DFT results

Crystal, Symmetry, Case, Functional, Calculated E_g [eV], measured
NaBiTi2O6, R3, -, WC, 2.74, "Bi0.5Na0.5TiO3 (rhombohedral perovskite, R3c): band gap 3.3 eV"
Ni4SiGe3, Pm, +2% uniaxial strain along [010], GGA-PBEsol, 0.00, -
FeNa4O3, "Cc, monoclinic", NM calculation, HSE06, 2.26, -
WMoO6, P4mm, at 4.5 GPa, PBE0@PBE, 2.43, -
titanium aluminide (TiAl), "Cmmm, orthorhombic", lattice parameters set to MoAl values, WC, 0.00, "unstrained TiAl (phase not stated): band gap 0 eV (metallic, no gap)"
reidite (zirconium silicate), -, -, GGA-PBEsol, 4.11, "ZrSiO4 (body-centred tetragonal, I41/amd): band gap 6.5 eV (approximate experimental value)"
hafnium germanate (HfGeO4), "P4/nbm, tetragonal", -, HSE06, 5.85, -
GeHfSi7Ti7, "Pm, monoclinic", at 1.5 GPa, r²SCAN, 0.00, -
IMg2P, "R3m, rhombohedral", lattice parameters set to Mg2AsI values, HSE06@PBE, 1.84, -
CuMo9PtTi, "P4mm, tetragonal", -, GGA-PBEsol, 0.00, -
CaMg2Sb2, "P-3m1, trigonal", -, GGA-PBEsol, 0.68, -
CdS2Zn, "Cm, monoclinic", -, r²SCAN, 2.00, -
SiSe2, Ibam, at 8 GPa, PBE+D3(BJ), 0.28, SiSe2 (phase not stated) at ambient pressure: band gap 2.4 eV
zinc-blende SiGe, F-43m, -, GW (G₀W₀@PBE), 1.07, "Si0.5Ge0.5 (alloy, amorphous): optical gap 1.43 eV (film, hydrogenated a-Si,Ge:H, about 50 at.% Ge, magnetron sputtered, Tauc plot)"
Nb2Si4TaTi, "Pmm2, orthorhombic", +1% [100] uniaxial strain, GGA-PBEsol, 0.00, -
Al3As4Ga, "P-43m, cubic", +3% isotropic strain within the (111) plane, GGA-PBEsol, 0.61, "unstrained Ga0.25Al0.75As (alloy, F-43m): band gap 2.0 eV (300 K, indirect, Schottky barrier photoresponse)"
Mg2SSe, "P3m1, trigonal", at 6 GPa, HSE06@PBE, 4.16, -
Al5As3P2, "R3m, rhombohedral", -, GGA-PBEsol, 1.24, -
AsGa3Sb2, "Imm2, orthorhombic", +5.4% [010]/[001] shear strain, r²SCAN, 0.26, -
magnesium orthosilicate (Mg2SiO4), "P-3m1, trigonal", -, PBE0, 7.34, "Mg2SiO4 (forsterite, Pnma): band gap 7.8 eV"
AlAs5In4, "R3m, rhombohedral", -, GGA-PBE, 0.00, -
Au2S4SiZn, "I-42m, tetragonal", -, BLYP, 0.40, -
B4Fe2Ta, "Immm, orthorhombic", -, LAK, 0.00, -
Al2Ga6Te3Se3S2, Pm, at 3 GPa, r2SCAN+D3(BJ), 0.90, -